Simulation summary

OsSb2 [I4/mcm, #140]
functional: r²SCAN
ΔEf: 0.35 eV atom⁻¹
experimental value: OsSb2 (Pnnm): formation enthalpy = -22.2 kJ/mol (powder, high-temperature direct synthesis calorimetry)

Ba2SbTe2F3 [Pmn21], no spin
functional: rev-vdW-DF2
mean atomic volume: 26.9 Å3/atom

YSe [R3m, #160]
functional: r²SCAN
magnetic moment: 0.00 Bohr magnetons per atom

TiNb3Hg [I4mm, #107]
functional: PBEsol with the coupling to phonons
electronic specific heat coefficient γ: 27.91 mJ/(mol K²)

NaCu2S2 [R-3m]
functional: r²SCAN, for the best-conducting or the mean polarisation
first plasmon energy Ep (best-conducting or mean polarisation): 2.10 eV

Cs5Pb3F11 [Ima2, #46]
functional: r²SCAN
magnetic moment: 0.00 Bohr magnetons per atom

Rb2Pd(CN)4 [P-1, #2]
functional: HSE06
theoretical minimum direct energy gap: 5.67 eV
theoretical density: 2.23 g cm⁻³
E_hull (compound itself excluded from the hull): 46 meV atom⁻¹

Li3AlP2 [P-4m2, #115]
functional: r²SCAN+rVV10
ΔEf: -0.81 eV atom⁻¹

Li5NdB16O28 [P1, #1]
functional: a learned potential, quasi-harmonic to first order, on a structure that the potential relaxed and DFT didn't
direction-averaged linear CTE at 300 K (MLIP): 5.7 ppm/K
MLIP-predicted mean CLTE, 300 K to 1000 K: 7.5 ppm/K
MLIP-predicted mode-averaged Gruneisen parameter at T = 300 K: 0.39
thermal pressure coefficient αK_T at 300 K (MLIP): 0.90 MPa/K

α-V2O5 [Pmmn]
functional: r²SCAN
ΔEf: -2.47 eV atom⁻¹
experimental value: formation enthalpy = -373 kcal/mol (298 K)

Ni3Sb [I4/mmm, #139]
functional: r²SCAN
theoretical density: 9.85 g cm⁻³
E_hull (compound itself excluded from the hull): 42 meV atom⁻¹
E_coh: 4.21 eV atom⁻¹
DOS at the Fermi level: 0.78 per eV per atom

Ba2SrCa [Fm-3m, #225]
functional: linear response in PBEsol
λ: 0.30